Calculated properties

compound & symmetry & case & theory & remark & result & measured \\
\hline
cubic CoPSe & P2$_{1}$3 & - & r2SCAN & - & ε$_{s}$ 23.3 & - \\
tetragonal CaC$_{4}$Se$_{4}$ & I4$_{1}$/amd & - & AM05 & - & formation energy per atom 0.22 eV atom⁻¹ & - \\
monoclinic ScPS$_{2}$ & C2/c & - & HSE06 & doubtful: it includes the strain energy of another functional's geometry & formation energy per atom -0.91 eV atom⁻¹ & - \\
monoclinic MnFe$_{3}$Au$_{2}$C$_{2}$ & Pm & - & r2SCAN & - & mean density of states in a window of roughly ±0.4 eV centred on E$_{F}$ 0.551 states/eV per atom; spin polarization around the Fermi energy -57.84 %; maximum phonon frequency at Γ (simulation cell) 649.8 cm^-1; largest local spin magnetic moment μ$_{spin}$ 2.766 μ_B; enthalpy of mixing ΔH$_{mix}$ from the R$\bar{3}$m end members Mn$_{2}$AuC and Fe$_{2}$AuC 4.907 meV atom⁻¹ & - \\
Cu3Au-type PtCu$_{3}$ & - & +2% [110] uniaxial strain & r2SCAN & - & volumetric mass density 12.74 g/cm3; ⟨d$_{NN}$⟩ 2.599 Å; shortest Cu nearest-neighbour distance 2.599 Å; longest Cu–neighbour distance in the first coordination sphere 2.657 Å; avg. transverse strain ε$_{T}$ -0.693 % & - \\
tetragonal Ca$_{2}$InSn & P4/mmm & - & r2SCAN & doubtful & Fermi velocity averaged over the Fermi surface 7.361 10⁵ m/s & - \\
tetragonal BaFTe2Y & P4/mmm & - & PET-MAD-S 1.6+D3(BJ) (machine-learned potential) & - & formation energy per atom -2.62 eV atom⁻¹ & - \\
CsCl-type RuSi & Pm-3m & - & PBEsol & - & V/N 12.4 Å^3/atom & - \\
tetragonal Ag$_{2}$CuSiS$_{4}$ & I$\bar{4}$ & - & vdW-DF3-opt2 & - & mean density of states in a window of roughly ±0.2 eV centred on E$_{F}$ 0.772 states/eV per atom & - \\
tetragonal CoRuPd$_{2}$Si$_{2}$ & P$\bar{4}$m2 & - & BEEF-vdW & - & net magnetization 0.28 Bohr magnetons per atom & - \\
orthorhombic CsCaBr$_{2}$Cl & Cmmm & - & G0W0+BSE & - & lowest direct exciton binding energy 0.852 eV; n$_{BSE}$(589 nm) 1.759 & - \\
cubic Ta$_{2}$CrCo & Fm$\bar{3}$m & - & HSE06 & - & net magnetization 0.31 Bohr magnetons per atom & - \\
orthorhombic InTaO$_{4}$ & Cmmm & - & PBEsol & without LO-TO splitting & top zone-centre optical mode 794 cm^-1 & InTaO4 (P2/c): highest zone-centre phonon = 829 cm⁻¹ (powder, Raman scattering) \\
orthorhombic La$_{2}$GaSi$_{3}$ & Pmm2 & - & HISS+SOC & - & calculated VBM–CBM gap 0.00 eV & - \\
LaHfN2 & R-3m & - & SCAN+rVV10 & - & mean density of states in a window of roughly ±0.2 eV centred on E$_{F}$ 0.256 states/eV per atom; Fermi velocity averaged over the Fermi surface 7.339 10⁵ m/s & - \\
monoclinic SrCa$_{2}$Ag$_{2}$Zn & C2/m & - & PET-OMAD-S (machine-learned potential) & - & polycrystalline transverse sound velocity 1.966 km s⁻¹; θ$_{D}$ from the mean sound velocity 221.7 K & - \\
A15 Cr$_{3}$Pt & - & at a pressure of 4.5 GPa & PET-MAD-S 1.6 (machine-learned potential) & without LO-TO splitting & top zone-centre optical mode 242 cm^-1 & - \\
GaAl4N2P3 & I-4m2 & -1.6% biaxial strain in the (001) plane & SG4 & - & V/N 15.4 Å^3/atom & - \\
L12-ordered Ni$_{3}$Co & - & - & TPSS & - & mean density of states in a window of roughly ±0.2 eV centred on E$_{F}$ 1.433 states/eV per atom; Fermi velocity averaged over the Fermi surface 2.479 10⁵ m/s; spin polarization around the Fermi energy -79.45 %; largest local spin magnetic moment μ$_{spin}$ 1.697 μ_B & Ni3Co (alloy, Fm-3m): ordered moment = 1.9 μB (for Co, neutron diffuse scattering) \\
SrBi2Ga2O7 & R32 & - & MACE-MPA-0 (machine-learned potential) & - & V/N 18.0 Å^3/atom & - \\
tetragonal Zr$_{2}$As$_{2}$S & I4/mmm & - & rSCAN & - & mean density of states in a window of roughly ±0.2 eV centred on E$_{F}$ 0.174 states/eV per atom & - \\
tetragonal BaMnGe & P4/nmm & at a pressure of 4 GPa & PBEsol+DMFT & - & calculated VBM–CBM gap 0.00 eV & - \\
monoclinic SiO$_{2}$ & P2$_{1}$/c & - & non-SCC DFTB (tight binding) & - & V/N 13.3 Å^3/atom & SiO2 (P3121): volume = 12.62 Å³/atom (diffraction) \\
MgCuZnCdSe4 & I-4 & at 4 GPa & PET-OMAD-S (machine-learned potential) & without LO-TO splitting & top zone-centre optical mode 314 cm^-1 & - \\